Computed values

Calculations on Cu5Cd2Al (space group I4/mmm, #139) with PBEsol yield an E_f of -0.1 eV per atom.
With r²SCAN, we obtain for CaCdGa3 (space group I-4m2, #119) an E_f of -0.4 eV per atom.
With r2SCAN+rVV10, we obtain for ordered TiReS1.5Te2.5 (space group P3m1, #156) an E_f of -0.5 eV per atom.
Calculations on Mg4PdZn2 (space group R-3m) with MS2 (remark: doubtful: it includes the strain energy of another functional's geometry) yield an E_f of -0.2 eV per atom.
Calculations on ordered Ba0.5Sr0.5Ta0.5Nb0.5O3 (space group F-43m, #216) with LDA yield an E_f of -3.3 eV per atom.
With r²SCAN, we obtain for In4Te3 (space group Pnnm) an E_f of -0.4 eV per atom. Experimentally, it has a formation enthalpy of -235.5 kJ/mol (powder, 298.15 K, bomb calorimetry of the reaction with Te to InTe).
Calculations on Cd2ZnC10N4O8H14Cl4 (space group P-1, #2) with PBEsol yield an E_f of -0.7 eV per atom.
Calculations on Ga3Al4As6Sb (space group Imm2, #44) with r2SCAN+rVV10 (remark: doubtful: it includes the strain energy of another functional's geometry) yield an E_f of -0.5 eV per atom.